[PBE] tungsten boride (W5B21) in P6_3/m, #176: mean atomic volume = 8.6 Å³/atom
[r²SCAN+D4] KNbO3 in Pm-3m: mean atomic volume = 12.7 Å³/atom; vs measured: KNbO3 (P4mm): volume = 12.98 Å³/atom (diffraction)
[revTPSS] MgCu2 intermetallic in Fd-3m, #227: mean atomic volume = 13.9 Å³/atom; vs measured: volume = 14.42 Å³/atom (diffraction)
[r²SCANh] chalcopyrite CuInSe2 in I-42d: mean atomic volume = 24.5 Å³/atom; vs measured: volume = 24.24 Å³/atom (diffraction)
[MS2] zincblende aluminum phosphide: mean atomic volume = 20.5 Å³/atom
[optB88-vdW] FeBr2 (iron(II) bromide) in P-3m1, #164: mean atomic volume = 24.6 Å³/atom; vs measured: volume = 25.63 Å³/atom (293 K, diffraction)
[r²SCAN-L] B2 RuTi: mean atomic volume = 14.6 Å³/atom; vs measured: volume = 14.47 Å³/atom (diffraction)
[AM05] Cs2In2Te6O16 in P-1, #2: mean atomic volume = 18.7 Å³/atom; vs measured: volume = 17.95 Å³/atom (298 K, diffraction)
[rVV10] rhodochrosite (manganese carbonate): mean atomic volume = 10.4 Å³/atom; vs measured: volume = 10.28 Å³/atom (diffraction)
[revTPSS] monoclinic B2S3 in P21/c (remark: it relaxed far from the starting structure): mean atomic volume = 33.5 Å³/atom; vs measured: volume = 20.04 Å³/atom (diffraction)
[PBEsol] LiFePO4 (LFP) in Pnma, #62: mean atomic volume = 10.2 Å³/atom; vs measured: volume = 10.39 Å³/atom (293 K, diffraction)
[vdW-DF2] D03 GaFe3 in Fm-3m, #225: mean atomic volume = 12.8 Å³/atom; vs measured: GaFe3 (Pm-3m): volume = 12.67 Å³/atom (diffraction)
[BLYP] L12 Fe3Pt in Pm-3m: mean atomic volume = 13.7 Å³/atom; vs measured: volume = 12.97 Å³/atom (diffraction)
[optB86b-vdW] ilmenite-type manganese titanate: mean atomic volume = 10.7 Å³/atom; vs measured: volume = 10.89 Å³/atom (diffraction)
[vdW-DF2] Sr2Si5N8 in Pmn2_1, #31: mean atomic volume = 12.7 Å³/atom
[MACE-MPA-0 (a learned potential that was trained on PBE), at its own relaxed structure and not DFT's] MgAl2O4 spinel in Fd-3m: mean atomic volume = 9.7 Å³/atom; vs measured: volume = 9.45 Å³/atom (diffraction)
[LDA] calcite calcium carbonate: mean atomic volume = 11.6 Å³/atom; vs measured: volume = 12.23 Å³/atom (298 K, diffraction)
[vdW-DF-cx] Cu3Ba2O4Cl2 in I4/mmm, #139: mean atomic volume = 18.9 Å³/atom; vs measured: volume = 19.10 Å³/atom (diffraction)
[AM05] eulytine (bismuth orthosilicate): mean atomic volume = 14.6 Å³/atom; vs measured: volume = 14.32 Å³/atom (diffraction)
[OFR2] TiS3 (titanium trisulfide) in P2_1/m, #11: mean atomic volume = 18.6 Å³/atom; vs measured: volume = 18.12 Å³/atom (293 K, diffraction)
[LAK] beta-ruthenium tetraphosphide: mean atomic volume = 16.1 Å³/atom; vs measured: volume = 15.44 Å³/atom (diffraction)
[vdW-DF2] Co2B in I4/mcm: mean atomic volume = 9.2 Å³/atom; vs measured: volume = 8.85 Å³/atom (diffraction)
[BLYP] chalcopyrite zinc germanium phosphide: mean atomic volume = 21.7 Å³/atom; vs measured: volume = 20.05 Å³/atom (diffraction)
[revPBE] sodium ytterbium sulfide (NaYbS2) in R-3m, #166: mean atomic volume = 23.4 Å³/atom; vs measured: volume = 22.07 Å³/atom (diffraction)